As measured, Ba3P3O10Cl (Pca21) has a = 14.277, b = 5.597, c = 14.159 Å (293 K, diffraction, on the paper's own axes).
Q: What does vdW-DF-cx give for Ba3P3O10Cl (space group Pca21)?
A: The cell parameter a is 14.173 Å, the b lattice parameter is 5.560 Å and the lattice parameter c is 14.170 Å.

When LiZnNbO4 (P4322) is measured, a = 6.082, c = 8.403 Å (spinel).
Task: estimate the B3LYP result for tetragonal spinel LiZnNbO4.
Answer: cell parameter a 6.128 Å and lattice parameter c 8.464 Å

When Nb3Pb (Pm-3n) is measured, a = 5.27 Å (diffraction).
Task: estimate the OFR2 result for A15 Nb3Pb.
Answer: cell parameter a 5.329 Å

In experiments on LiBaB9O15 (R-3c), a = 10.964, c = 17.033 Å (293 K, diffraction).
Q: What does r2SCANh give for LiBaB9O15 (space group R-3c)?
A: The cell parameter a is 10.996 Å and the lattice parameter c is 17.032 Å.

Task: estimate the PBEsol result for cubic vacancy-ordered double perovskite Rb2TeI6.
Answer: cell parameter a 11.518 Å

As measured, GaBO3 (R-3c) has a = 4.571, c = 14.192 Å (single crystal, 293 K, single-crystal X-ray diffraction).
Task: estimate the r2SCAN+rVV10 result for calcite-type GaBO3 (space group R-3c).
Answer: cell parameter a 4.565 Å and lattice parameter c 14.136 Å

Q: What does optB86b-vdW give for Tl2Te (space group C2/c)?
A: The cell parameter a is 15.841 Å, the b lattice parameter is 9.016 Å, the lattice parameter c is 31.375 Å and the β is 100.58 °.

Experimentally, LaAl3 (P63/mmc) has a = 6.662, c = 4.609 Å (hexagonal, Mg3Cd type).
Q: What does optB88-vdW give for Ni3Sn-type LaAl3?
A: The cell parameter a is 6.722 Å and the lattice parameter c is 4.596 Å.

Experiment gives K2O (Fm-3m) a = 6.45 Å (anti-fluorite, 298 K).
Task: estimate the HSE06 result for antifluorite K2O.
Answer: cell parameter a 6.392 Å

In experiments on YTaO4 (P2/c), a = 5.11, c = 5.292 Å (XRD, on the paper's own axes).
Task: estimate the revPBE+D3 result for M'-YTaO4.
Answer: cell parameter a 5.120 Å, b lattice parameter 5.464 Å, lattice parameter c 5.314 Å and β 96.56 °

As measured, As2Te3 (C2/m) has a = 14.4 Å (300 K, on the paper's own axes).
Q: What does vdW-DF-cx give for alpha-As2Te3 (space group C2/m)?
A: The cell parameter a is 14.161 Å, the b lattice parameter is 4.042 Å, the lattice parameter c is 9.734 Å and the β is 96.15 °.

Experiment gives Ca3WO6 (P21/c) a = 5.54, b = 5.79 Å (powder XRD, on the paper's own axes).
Task: estimate the HSE06+D3 result for double perovskite Ca3WO6.
Answer: cell parameter a 5.477 Å, b lattice parameter 5.760 Å, lattice parameter c 9.601 Å and β 124.50 °

When IrSi (Pnma) is measured, a = 5.546 Å (powder, on the paper's own axes).
Q: What does vdW-DF-cx give for MnP-type IrSi (space group Pnma)?
A: The cell parameter a is 5.542 Å, the b lattice parameter is 3.255 Å and the lattice parameter c is 6.266 Å.

Experiment gives RbH (Fm-3m) a = 6.04 Å (NaCl type (B1)).
Q: What does RPBE give for B1 RbH?
A: The cell parameter a is 6.229 Å.

Experimentally, NdFeO3 (Pnma) has a = 5.589, b = 7.762, c = 5.449 Å (293 K, diffraction, on the paper's own axes).
Q: What does r2SCAN give for neodymium orthoferrite (NdFeO3)?
A: The cell parameter a is 5.616 Å, the b lattice parameter is 7.763 Å and the lattice parameter c is 5.445 Å.

In experiments on Mo3Ga (Pm-3n), a = 4.943 Å (β-W type).
Task: estimate the B3LYP result for A15 Mo3Ga.
Answer: cell parameter a 4.976 Å